formula, space group, functional, remark, volume [Å³/atom], lab value
MoYN₃, P2₁/m, DFT-HSE06, -, 15, -
SnZrSe₄, P2₁/m, PET-OMAD-S+D3(BJ) (machine-learned potential), -, 23, -
AlWTa₂, P4/mmm, PET-MAD-S 1.6 (machine-learned potential), -, 17, -
Ti₅Sb, Cmmm, DFT-r2SCAN, -, 18, -
Co₂Hf₃Ge₃, Cmcm, DFT-PBEsol, -, 16, -
Ga₄CuIr₂Sr, R3̄m, DFT-r2SCAN, -, 18, -
IrV₃TiZr, R3m, AM05, -, 15, -
Na2ScSbSe4, P2/m, vdW-DF, -, 26, -
CsOsNO3, Pnma, DFT-r2SCAN, -, 21, volume 20.53 Å³/atom (diffraction)
Al₇GaSb₂As₆, Pmm2, SevenNet-l3i5 (machine-learned potential), -, 26, -
CaAu2GaGe, P4/nmm, PET-OMAD-S (machine-learned potential), -, 20, -
chalcopyrite CuAlS2, I-42d, DFT-PBEsol, -, 18, volume 18.38 Å³/atom (diffraction)
Hg2MgZnSe4, I-4, DFT-r2SCAN, -, 27, -
MgHfZn2, Fm-3m, DFT-PBEsol, -, 17, -
Lu4Te3S4, C2/m, MACE-MPA-0 (machine-learned potential), -, 26, -
K₂RbBr₃, P3̄m1, PET-MAD-S 1.6 (machine-learned potential), -, 38, -
Nb₅O₂, I4/mmm, HSE06+D3(BJ), -, 13, -
BaCaNi, P21/m, DFT-r2SCAN, -, 35, -
InBiS₃, Cm, SCAN+rVV10, -, 24, -
CdZnGe₂P₂As₂, C2, PET-OMAD-S (machine-learned potential), -, 22, -
MoCa₂O₅, C2, PET-OMAD-S (machine-learned potential), -, 15, -
Hg₃Mg₂Te₄Se, I4̄m2, DFT-r2SCAN, -, 33, -
BiCuAuIn, P3m1, DFT-PBEsol, -, 21, -
CuAl₂, P2₁/m, EAM (force field), -, 14, CuAl2 (I4/mcm): volume 14.96 Å³/atom (diffraction)
VSn2TaTe7Se, Pm, rev-vdW-DF2, -, 28, -
Rb2ZrBr6, Fm-3m, DFT-r2SCAN, -, 35, -
SnAuNiSb, P3m1, DFT-PBEsol, -, 20, -
AgCa₂N, Cmcm, DFT-r2SCAN, -, 20, -
Ga₃AlCu₄Se₂Te₆, P1, DFT-r2SCAN, -, 26, -
Zr6Ru2Li3Zn, I4mm, DFT-PBEsol, -, 18, -
InGaCrAlO6, R3, DFT-PBEsol, -, 10, -
Sb₂Te₂SeS, P1̄, HISS, doubtful: this method may have relaxed the cell to another structure than the given one, 33, -